RuIr5 (Cmmm) / r2SCAN / volume 14 Å³ per atom
Ba2SnF6 (Immm) / WC / volume 18 Å³ per atom
InGa3AlSb5 (R3m) / PBEsol / volume 30 Å³ per atom
CaB2S4 (Cccm) / HISS+SOC / volume 18 Å³ per atom
PbSn5S6 (C2/m) / HSE06 / volume 25 Å³ per atom
D03 Fe3Ge, ε_[111] = +2.4%, uniaxial / r2SCAN / volume 12 Å³ per atom; vs measured: unstrained Fe3Ge (P63/mmc): volume = 12.21 Å³/atom (diffraction)
CsKAuP (P21/m) / PET-OMat-S (machine-learned potential) / volume 33 Å³ per atom
La2Zn3Hg3Si2 (C2) / r2SCAN / volume 21 Å³ per atom
NbAsS (Immm) / r2SCAN / volume 18 Å³ per atom
SrAs2Se2S2 (P1) / MS-PBEl / volume 30 Å³ per atom
Na2BeGeSe4 (I-4) / r2SCAN / volume 24 Å³ per atom
CuCd2GaTe4 (I-42m) / PBEsol / volume 30 Å³ per atom
Al2Se2Te (I41md), at 8 GPa / HSE06 / volume 23 Å³ per atom
AgIn3As2Se2 (P-4m2) / N12-SX / volume 28 Å³ per atom
CuPdIn (C2/m) / HSE06 / volume 16 Å³ per atom
B3N2P (I-4m2), at a pressure of 3 GPa / r2SCAN / volume 8 Å³ per atom
powellite (CaMoO4) / PBEsol / volume 13 Å³ per atom; vs measured: volume = 12.98 Å³/atom (diffraction)
Ga3SeP2 (Immm) / PET-OMat-S (machine-learned potential) / volume 18 Å³ per atom
YCoIn2 (Cmcm) / PET-OMat-S (machine-learned potential) / volume 21 Å³ per atom
Mg2ScWS3O3 (P1) / HSE06 / volume 16 Å³ per atom
KGaSe2 (C2/c), +1.6% (001) biaxial strain / LDA / volume 28 Å³ per atom
Pb3Sn2S2Se3 (R3m), -1.5% (11-20) biaxial strain / HISS+SOC / volume 27 Å³ per atom
Ga3AlAs2Sb2 (Pmm2) / optB88-vdW / volume 27 Å³ per atom
Cd3WN4 (I-42m) / PET-MAD-S 1.6 (machine-learned potential) / volume 15 Å³ per atom